Formula & Symmetry & Case & Theory & Remark & Result & experimental value \\
\hline
MnSc2S4 & Fd-3m & (210) surface & r²SCAN & - & E$_{surf}$ 0.80 J m-2 & - \\
MgAsSe$_{3}$ & C2/m & (001) surface & r2SCAN+rVV10 & - & VBM depth below vacuum 6.35 eV & - \\
eta2-CuAl & C2/m & - & r2SCAN+rVV10 & - & incompressibility 130 GPa & - \\
lanthanum lutetium oxide & Pnma & - & r²SCAN & - & volume 14.6 Å³/atom & - \\
AgZn2InS4 & I-4 & - & r2SCAN+rVV10 & - & incompressibility 73 GPa & - \\
Nb$_{3}$Rh$_{7}$ & C2/m & - & r2SCAN+rVV10 & - & density ρ 11.32 g/cm^3; formation energy with respect to competing phases 19 meV/atom; cohesive energy 6.65 eV/atom; DOS at E$_{F}$ 0.68 per eV per atom & - \\
DyFeSi & P4/nmm & (001) surface & r²SCAN & - & E$_{vac}$ − E$_{F}$ 2.53 eV & - \\
SrZn2P2 & P-3m1 & - & HSE06 & - & net magnetic moment μ 0.00 μB/atom & - \\
CaPt & R-3m & - & r2SCAN+rVV10 & - & density ρ 6.77 g/cm^3; formation energy with respect to competing phases 252 meV/atom; cohesive energy 4.83 eV/atom; DOS at E$_{F}$ 0.60 per eV per atom & - \\
Pt$_{3}$Zn$_{2}$ & P$\bar{3}$m1 & - & r²SCAN & - & density ρ 15.34 g/cm^3; formation energy with respect to competing phases 148 meV/atom; cohesive energy 4.37 eV/atom; DOS at E$_{F}$ 0.38 per eV per atom & - \\
beta-cadmium diphosphide & P4$_{3}$2$_{1}$2 & - & r2SCAN+rVV10 & - & formation enthalpy -0.18 eV/atom & - \\
orthorhombic BaSi2 & Pnma & - & HSE06 & - & computed E$_{g}$^dir 1.41 eV; computed E$_{gap}$ with SO coupling 1.28 eV & band gap 1.3 eV (orthorhombic BaSi2 type, 300 K, indirect); BaSi2 (Pnma): smallest direct gap 1.39 eV (film, 500 nm, 295 K, direct absorption edge from photocurrent spectrum) \\
γ-TiCu & P4/nmm & (102) surface & r²SCAN & - & E$_{vac}$ − E$_{F}$ 4.24 eV & - \\
Fe3NiP2 & Amm2 & - & r²SCAN & - & volume 11.0 Å³/atom & - \\
ScCoSi & Pnma & (101) surface & r²SCAN & on (101), next to Co and Sc & E$_{FS}$(NH$_{3}$ dissociation, adjacent fragments, r²SCAN) -2.70 eV & - \\
PtSnTe & P2$_{1}$3 & (201) surface & r²SCAN & - & E$_{surf}$ 0.82 J m-2 & - \\
NaSr$_{2}$AlP$_{3}$ & C2/m & (210) surface & r2SCAN+rVV10 & - & E$_{surf}$ 0.86 J m-2 & - \\
Tm$_{4}$PtGe$_{3}$ & Pmm2 & - & r²SCAN & - & modulus of rigidity 47 GPa; modulus of elasticity 121 GPa & - \\
YPt$_{5}$As & P4/mmm & - & r²SCAN & - & volume 17.0 Å³/atom & - \\
LiCoN & Pmma & - & r²SCAN & - & net magnetic moment μ 0.00 μB/atom & - \\
cubic nickel diphosphide & Pa$\bar{3}$ & - & r²SCAN & - & formation enthalpy -0.43 eV/atom & NiP2 (C2/c): formation enthalpy -40 kcal/mol, or -0.578 eV/atom (298 K) \\
PuMnAl$_{2}$ & Cmcm & - & r²SCAN & - & maximum local magnetic moment 4.46 μ_B; spontaneous magnetization 0.48 T; magnitude of the spin polarization at the Fermi level 25 % & - \\
Sm$_{2}$Cr$_{2}$C$_{3}$ & C2/m & - & r²SCAN & - & modulus of rigidity 65 GPa; modulus of elasticity 169 GPa & - \\
Bi$_{2}$CoFeO$_{6}$ & R3 & - & r²SCAN & - & Wulff shape flatness 1 & - \\